Calculated properties

We ran r2SCAN on orthorhombic CdMg2SeTe2 (C222) and found that its lowest optical phonon frequency at Γ (imaginary shown as negative) is 26.94 1/cm.
When VGeO4 (I-4) is calculated with HSE06 (remark: without LO-TO splitting), the maximum zone-center phonon frequency (no LO-TO splitting) is 966 1/cm.
We ran r2SCAN+D3(BJ) on tetragonal NOClF4 (I4cm) (external pressure of 3 GPa) and found that its volume per atom is 12.6 A^3/atom.
When cubic indium monotelluride (InTe) (Fm-3m) is calculated with PBEsol, the volume per atom is 29.2 A^3/atom. In experiments on it, the volume is 29.22 Å³/atom (diffraction).
When velikite (Cu2HgSnS4) (-0.75% isotropic strain within the (001) plane) is calculated with PBEsol, the lowest optical phonon frequency at Γ (imaginary shown as negative) is 45.17 1/cm.
We ran r2SCAN on orthorhombic RhIr3 (Cmmm) and found that its EPC constant λ is 0.439 and its electronic mean free path at T = 300 K is 7.249 nm.
We ran r2SCAN on BeCdSSe (R3m) (remark: without LO-TO splitting) and found that its maximum zone-center phonon frequency (no LO-TO splitting) is 524 1/cm.
We ran PBEsol on tetragonal CuAgZnGeS4 (I-4) (at the lattice parameters of CuAgZnSnS4) and found that its lowest optical phonon frequency at Γ (imaginary shown as negative) is 60.68 1/cm.
We ran r2SCAN+D3(BJ) on monoclinic TiSnSe4 (C2/m) (+1.2% isotropic strain within the (100) plane) and found that its volume per atom is 24.4 A^3/atom.
We ran r2SCAN on AgAlTe2 (R-3m) and found that its lowest optical phonon frequency at Γ (imaginary shown as negative) is 40.54 1/cm, its relative permittivity εr (electronic contribution, averaged over directions) is 8.370 and its mean long-wavelength refractive index is 2.893.
We ran HSEsol on monoclinic Pb2ZnSn3S6 (C2/m) (at the lattice parameters of Pb2CdSn3S6) and found that its computed energy gap is 0.74 eV.
When tetragonal Y4RuCu3 (P4/mmm) is calculated with r2SCAN-L, the DOS within ~0.2 eV of EF is 0.681 states/eV per atom.